La$_2$MgNiO$_6$ (C2/m) by r2SCAN+U => volume 11 Å3/atom
CrO(PO$_4$) (Pnma) by r²SCAN => volume 12 Å3/atom
hafnium(IV) telluride (P$\bar{3}$c1) by optB86b-vdW => volume 32 Å3/atom
dibarium trisilicate (P2$_1$/c) by r²SCAN => volume 16 Å3/atom [measured: volume 15.64 Å³/atom (diffraction)]
Lu3TiV7PO24 (P1) by HSE => volume 11 Å3/atom
BiScS$_3$ (R$\bar{3}$) by HSE06+D3 => volume 23 Å3/atom
W2ReSi (P4/nmm) by r²SCAN => volume 15 Å3/atom
R8 elemental tin (R$\bar{3}$) by GGA-PBEsol => volume 30 Å3/atom [measured: Sn (I41/amd): volume 27.06 Å³/atom (298 K, diffraction)]
PbLa3W6O24 (P1) by HSE => volume 15 Å3/atom
Ti$_3$MnSb$_2$ (P4/nmm) by r²SCAN => volume 19 Å3/atom
Zr$_2$MnAl$_3$ (P6$_3$/mmc) by r²SCAN => volume 18 Å3/atom
Ba$_4$Ni$_4$MoO$_3$(PO$_4$)(P$_2$O$_7$)$_3$ (P1) by r2SCAN+U => volume 13 Å3/atom
Ag2Ta2O7 (Fd-3m) by r²SCAN => volume 13 Å3/atom
Ti$_3$Cd$_2$B$_4$ (Immm) by r²SCAN => volume 12 Å3/atom
Ag$_2$ZnO$_2$ (P4$_1$2$_1$2) by HSE => volume 14 Å3/atom
NiTe$_3$ (P$\bar{3}$m1) by r2SCAN+rVV10 => volume 25 Å3/atom